First-principles data

Ba2BiTaO6 (R-3), +2% biaxial strain in the (0001) plane / PBE0@PBE / calculated lowest direct band-gap energy E_dir 4.367 eV; vs experimental value: Ba2BiTaO6 (R-3): band gap 3.2 eV (film, 40 nm, optical absorption)
GaK₃Se₃ (P2₁/c, monoclinic), -1.5% (010) biaxial strain / HSE06@PBE / calculated lowest direct band-gap energy E_dir 3.084 eV
Mg2ZnHgSTe3 (Pmm2), +0.5% biaxial strain in the (001) plane / HSE06@PBE / calculated lowest direct band-gap energy E_dir 1.417 eV
ordered W₀.₅Mo₀.₅O₃ (Pm, monoclinic), +2% (001) biaxial strain / PBE0@PBE / calculated lowest direct band-gap energy E_dir 4.884 eV
ZnMg₂O₃ (I4/mmm, tetragonal), under uniaxial strain of -1.6% in the [100] direction / DFT-PBEsol / calculated lowest direct band-gap energy E_dir 3.296 eV
Zn5Se2Te3 (I-4m2), +3% uniaxial strain along [001] / DFT (LDA) / calculated lowest direct band-gap energy E_dir 0.941 eV
NbTaLa₂O₈ (C2, monoclinic), -0.75% (100) biaxial strain / HSE06@PBE / calculated lowest direct band-gap energy E_dir 5.937 eV
alpha-LiIO₃, +2% (0001) biaxial strain, out-of-plane dimension fixed / HSE06@PBE / calculated lowest direct band-gap energy E_dir 5.243 eV
SnZrPb₂O₆ (I4mm, tetragonal), +1% (001) biaxial strain / DFT-PBE / calculated lowest direct band-gap energy E_dir 2.577 eV
YAgO₂ (P6₃/mmc, hexagonal) / HSEsol / calculated lowest direct band-gap energy E_dir 4.363 eV
Ga₄TeSe₂S (Cm, monoclinic), +1.2% (001) biaxial strain / rSCAN / calculated lowest direct band-gap energy E_dir 0.959 eV
InAlPAs (R3m), -1% biaxial strain in the (0001) plane / DFT-PBEsol / calculated lowest direct band-gap energy E_dir 0.741 eV